DFT results

Compound; Space group; Case; measured; Functional; Remark; Highest Γ-point phonon frequency [1/cm]
MoRhNi; #194; lattice fixed to that of TaRhNi; -; hybrid DFT (HSE06); "doubtful; without LO-TO splitting"; 241
RbCdP; #129; -; -; DFT-PBEsol; without LO-TO splitting; 248
CaTiF6; #225; under uniaxial strain of +2% in the [110] direction, other dimensions fixed; -; DFT-PBEsol; without LO-TO splitting; 628
IrRuCu2Al4; #35; -; -; DFT-PBEsol; without LO-TO splitting; 498
Mo5Ru3; Cmmm; -; -; DFT-PBEsol; without LO-TO splitting; 251
Bi2O2S; #164; (0001) biaxial strain, ε = -2%; -; PET-OMat-S (machine-learned potential); without LO-TO splitting; 374
chalcopyrite ZnGeAs2; -; (001) biaxial strain, ε = +2.4%; unstrained ZnGeAs2 (I-42d): highest zone-centre phonon 276 cm⁻¹ (room-temperature micro-Raman); PET-OMAD-S (machine-learned potential); without LO-TO splitting; 259
Mo3Rh2Co; #187; P = 2 GPa; -; PET-OMat-S (machine-learned potential); without LO-TO splitting; 246
Al7As5Sb2; #160; -; -; DFT (r2SCAN); without LO-TO splitting; 385
PbGeSTe; #8; -; -; DFT (r2SCAN); without LO-TO splitting; 266
InGa3As2Sb2; #160; -; -; PET-OMat-S (machine-learned potential); without LO-TO splitting; 240
HgAsP; #160; -; -; DFT (r2SCAN); without LO-TO splitting; 427